Computed values

## Gd2MoO5 [C2/m]
r2SCAN results
remark: the magnetic order is undecided
total magnetic moment per atom: 0.81 μ_B/atom

## Y4AuTe3 [Cmmm]
r²SCAN+rVV10 results
density: 6.82 g/cm3
energy relative to competing phases: 31 meV atom⁻¹
energy of cohesion: 5.00 eV atom⁻¹
D(EF): 0.62 per eV per atom

## In2O3 [C2/m], no spin
r2SCAN results
density: 6.99 g/cm3
energy of cohesion: 4.43 eV atom⁻¹
experiment: In2O3 (cubic, Ia-3): density 7.18 g/cm³ (298 K), cohesive energy 2152 kJ/mol (atomization energy at 0 K)

## AuNbS2 [R-3m], no spin
r²SCAN+rVV10 results
mean atomic volume: 18.5 Å^3/atom

## Y2MgO4 [Cmc2_1]
r2SCAN results
ΔHf: -3.49 eV atom⁻¹

## HoGaBr6 [P2_1/c], spin polarization neglected
r²SCAN+rVV10 results
density: 4.48 g/cm3

## ZrVZn [Pmma]
r2SCAN results
ΔHf: -0.18 eV atom⁻¹

## Au5Se2 [P2_1/m], spin polarization neglected
r²SCAN+rVV10 results
ΔHf: 0.02 eV atom⁻¹

## Mg3Sb2 [P-3m1]
r²SCANh results
calculated direct gap Eg^dir: 2.16 eV
calculated band gap including spin-orbit coupling: 0.83 eV
density: 4.03 g/cm3
energy relative to competing phases: 21 meV atom⁻¹
experiment: band gap 0.82 eV (0 K), density 4.088 g/cm³ (α)

## Sr2CuSbO6 [I4/m]
r²SCAN+U results
largest local moment: 0.99 Bohr magnetons
saturation magnetization: 0.00 T
energy change from FM to the most stable non-FM ordering: -41 meV per magnetic atom

## NiPd3Au7 [Cm]
PBEsol results
remark: the magnetic order is undecided
largest local moment: 0.32 Bohr magnetons
saturation magnetization: 0.02 T
absolute spin polarisation at the Fermi level: 39 %
energy change from FM to the most stable non-FM ordering: 0.0 meV per magnetic atom

## Cr5O12 [R-3c]
r²SCAN+U results
total magnetic moment per atom: 0.00 μ_B/atom

## W2RuC [P6_3/mmc]
r2SCAN results
mean atomic volume: 12.9 Å^3/atom

## Ca(BrO3)2 [P-3]
r²SCAN+rVV10 results
ΔHf: -0.72 eV atom⁻¹
experiment: Ca(BrO3)2 (phase not stated): formation enthalpy -171.8 kcal/mol, or -0.8278 eV/atom

## Ba3Sb2 [I-42d]
r²SCAN+rVV10 results
bulk modulus K: 26 GPa

## MgSiO3 post-perovskite [Cmcm]
r2SCAN results
ΔHf: -2.82 eV atom⁻¹
experiment: MgSiO3 (enstatite (orthorhombic), Pbca): formation enthalpy -1546.8 kJ/mol (298.15 K)

## Sc4In2O9 [P-3c1]
r2SCAN results
calculated band gap: 4.44 eV

## Pt4Ga7 [P-43m]
r2SCAN results
bulk modulus K: 103 GPa

## Br3F5 [Cm]
HSE06 results
calculated band gap: 2.96 eV

## Cu4IrO4 [I4/mmm]
r2SCAN results
total magnetic moment per atom: 0.00 μ_B/atom

## AlTiS3 [R3m]
r²SCAN+rVV10 results
remark: the magnetic order is undecided
largest local moment: 0.75 Bohr magnetons
saturation magnetization: 0.04 T
absolute spin polarisation at the Fermi level: 28 %

## CdAuS2 [P-1]
r2SCAN results
total magnetic moment per atom: 0.00 μ_B/atom

## MgSi2C2O [R3m]
r2SCAN results
rigidity modulus: 152 GPa
Young's modulus (Y): 361 GPa

## La4Co4Tl [Cmc2_1]
r2SCAN results
density: 7.66 g/cm3
energy relative to competing phases: 30 meV atom⁻¹
energy of cohesion: 4.23 eV atom⁻¹
D(EF): 0.68 per eV per atom

## Ta2CN [I41/amd], (001) surface
r2SCAN results
E_vac − EF: 3.42 eV

## InSbO3 [R-3]
r²SCAN+rVV10 results
total magnetic moment per atom: 0.00 μ_B/atom

## Nb2O5 [C2]
r2SCAN results
mean atomic volume: 11.3 Å^3/atom
experiment: Nb2O5 (C2/c): volume 11.91 Å³/atom (diffraction)

## ScAlNb2Te6 [P-3m1]
HSE06+D3 results
calculated direct gap Eg^dir: 0.54 eV
density: 6.39 g/cm3

## La5CuTi2O7S5 [Pmm2]
r2SCAN results
remark: the magnetic order is undecided
total magnetic moment per atom: 0.02 μ_B/atom

## BaLaNbO5 [P2_1/c]
r2SCAN results
density: 6.50 g/cm3
energy relative to competing phases: 43 meV atom⁻¹
energy of cohesion: 6.65 eV atom⁻¹

## Ca3ZnCoO6 [Cmcm]
r²SCAN+U results
mean atomic volume: 12.1 Å^3/atom

## SrRh2Se4 [Pnma]
r2SCAN results
density: 6.86 g/cm3
energy relative to competing phases: 56 meV atom⁻¹
energy of cohesion: 4.24 eV atom⁻¹